DFT results

trigonal AlAsInSb [P3m1, trigonal], point defect V_In^0, cell size N_atoms = 36 by SCAN => computed widest gap near the Fermi level 0.327 eV, computed gap between filled and empty levels 0.000 eV
monoclinic Hf3S8Ti [P2/m, monoclinic] by DFT-LDA => computed widest gap near the Fermi level 0.373 eV, computed gap between filled and empty levels 0.373 eV
hexagonal Ge3N8Si3 [P-6, hexagonal], point defect Al_Ge, on 1 of 6 sublattice sites by DFT (PBEsol) (remark: doubtful: the moment doesn't fit the electron count, so bands are partly filled on this k-mesh) => computed widest gap near the Fermi level 3.181 eV, computed gap between filled and empty levels 0.000 eV
trigonal AsGa2P [P3m1, trigonal], point defect Ga_P^0 (site 2 of 3), cell size N_atoms = 36 by DFT (PBEsol) => computed widest gap near the Fermi level 0.439 eV, computed gap between filled and empty levels 0.000 eV; vs measured: undoped AsGa2P (alloy, F-43m): band gap = 2.0 eV (300 K)
GaAlN2 [P3m1] by HSE06@PBE => computed widest gap near the Fermi level 3.860 eV, computed gap between filled and empty levels 3.860 eV
trigonal AlBNP [P3m1, trigonal] by DFT-LDA => computed widest gap near the Fermi level 0.572 eV, computed gap between filled and empty levels 0.572 eV
Pb4CdSnTe6 [P-3m1], Ag substituting for Pb (site 2 of 2), 1 in 12 by DFT (PBE) => computed widest gap near the Fermi level 0.623 eV, computed gap between filled and empty levels 0.000 eV
trigonal CdMgTe3Zn [P3m1, trigonal], point defect Zn_Cd^0, cell size N_atoms = 24 by DFT-LDA => computed widest gap near the Fermi level 0.896 eV, computed gap between filled and empty levels 0.896 eV
Bi2Te3 (dibismuth tritelluride), point defect Sb_Te (6-fold site) in a sheet, on 1 of 21 sublattice sites by optB86b-vdW => computed widest gap near the Fermi level 0.779 eV, computed gap between filled and empty levels 0.000 eV
MgHg2ZnS4 [Pmm2], As substituting for S (next to 4 Hg), 6.25% As by DFT (PBEsol) => computed widest gap near the Fermi level 0.305 eV, computed gap between filled and empty levels 0.000 eV
tetragonal Cd3SSe2 [I-4m2, tetragonal], point defect Cd_i^0, cell size N_atoms = 30 by r2SCAN meta-GGA => computed widest gap near the Fermi level 0.815 eV, computed gap between filled and empty levels 0.573 eV
monoclinic Cd2HgTe3 [Pm, monoclinic], point defect Zn_Cd (site 4 of 4), on 1 of 8 sublattice sites by r2SCAN meta-GGA => computed widest gap near the Fermi level 0.503 eV, computed gap between filled and empty levels 0.503 eV
trigonal Mo2Se3Te [P-3m1, trigonal], point defect Sb_Te, on 1 of 6 sublattice sites by HSE06 hybrid DFT (remark: doubtful) => computed widest gap near the Fermi level 0.823 eV, net spin moment of the cell 0.996 μB; vs measured: Mo2Se3Te (alloy, P63/mmc): optical gap = 1.42 eV (1 layer, photoluminescence peak)
rhombohedral HgNa4P2 [R-3m, rhombohedral], point defect Ge_P, on 1 of 8 sublattice sites by LAK => computed widest gap near the Fermi level 0.666 eV, computed gap between filled and empty levels 0.000 eV
2H-carborundum [P63mc, hexagonal], point defect C_Si^0, cell size N_atoms = 48 by HSE06+D3(BJ)-ATM => computed widest gap near the Fermi level 3.280 eV, computed gap between filled and empty levels 3.280 eV; vs measured: undoped SiC (2H, P63mc): band gap = 3.3 eV (indirect)
Sc2InGaO6 [P-3m1], neutral O vacancy (next to 3 Ga and 1 Sc), 30-atom cell by HSE06 hybrid DFT => computed widest gap near the Fermi level 2.568 eV, computed gap between filled and empty levels 2.568 eV
Na4Li2MnBrCl7 [Pmm2], far pair by HSEsol => computed widest gap near the Fermi level 5.005 eV, computed gap between filled and empty levels 5.005 eV, net spin moment of the cell 10 μB, largest spin moment on one atom 4.494 μB
rhombohedral N8Si3Zr3 [R3, rhombohedral] by HSE06@PBE => computed widest gap near the Fermi level 3.879 eV, computed gap between filled and empty levels 3.879 eV
cubic BePS4Y3 [P-43m, cubic], point defect Se_P, on 1 of 4 sublattice sites by DFT (PBE) => computed widest gap near the Fermi level 1.756 eV, computed gap between filled and empty levels 0.000 eV
rhombohedral Ca2SeTe [R3m, rhombohedral], point defect Br_Se, 25% Br substitution by PBEsol+D3(BJ) => computed widest gap near the Fermi level 2.127 eV, computed gap between filled and empty levels 0.000 eV
rhombohedral Ga5N6Sc [R3, rhombohedral] by DFT-LDA => computed widest gap near the Fermi level 2.170 eV, computed gap between filled and empty levels 2.170 eV
CdI2-type hafnium(IV) sulfide, biaxially strained by +3% in the (0001) plane by DFT-LDA => computed widest gap near the Fermi level 0.889 eV, computed gap between filled and empty levels 0.889 eV; vs measured: HfS2 (P-3m1): band gap = 1.96 eV (n-type)
orthorhombic GeSi5 [Imm2, orthorhombic] by r²SCAN0 => computed widest gap near the Fermi level 1.991 eV, computed gap between filled and empty levels 1.991 eV
rhodochrosite (manganous carbonate) by r2SCAN meta-GGA => computed widest gap near the Fermi level 3.234 eV, computed gap between filled and empty levels 3.234 eV